Cu2O(SeO3) (space group C2/m) by r2SCAN meta-GGA => D_calc 4.83 g/cc, formation energy ΔE_cp relative to the most competing phases 32 meV atom⁻¹, E_coh 3.85 eV atom⁻¹
orthorhombic inverse perovskite Ca3SiO (space group Pnma) by DFT (PBE) => formation energy from the elements -1.47 eV atom⁻¹
Co4Be (space group P-3m1) by r2SCAN meta-GGA => largest atom-resolved magnetic moment 1.89 Bohr magnetons, volume magnetization μ_0M 0.00 T, absolute value of the spin polarization at E_F 0.0 %, FM stabilisation energy against the most favourable competing order -28 meV per magnetic atom
CsCl-type LaZn (space group Pm-3m) by r2SCAN meta-GGA => atomic volume 26.4 Å^3/atom [measured: volume = 26.37 Å³/atom (diffraction)]
RbScCr2O8 (space group P-3m1) by r2SCAN meta-GGA => atomic volume 17.1 Å^3/atom
PtSnSb (space group P213) by r2SCAN meta-GGA => atomic volume 23.2 Å^3/atom
NaMgBi (space group P4/nmm) by HSE06 hybrid DFT => calculated smallest direct band-gap energy E_g,dir 0.77 eV
WRe2OsN (space group P63mc) by r2SCAN meta-GGA => formation energy from the elements -0.17 eV atom⁻¹
BaB2S4 (space group Cc) by HSE06 hybrid DFT => calculated smallest direct band-gap energy E_g,dir 3.77 eV
RbSc(CN2)2 (space group R-3m) by HSE06 hybrid DFT => calculated smallest direct band-gap energy E_g,dir 4.09 eV
Ba2TaSbO6 (space group R3) by r²SCANh => calculated smallest direct band-gap energy E_g,dir 3.87 eV, D_calc 6.90 g/cc, formation energy ΔE_cp relative to the most competing phases 117 meV atom⁻¹
CaPd3P (space group Aea2) by r²SCAN+rVV10 => magnetization M 0.00 μB/atom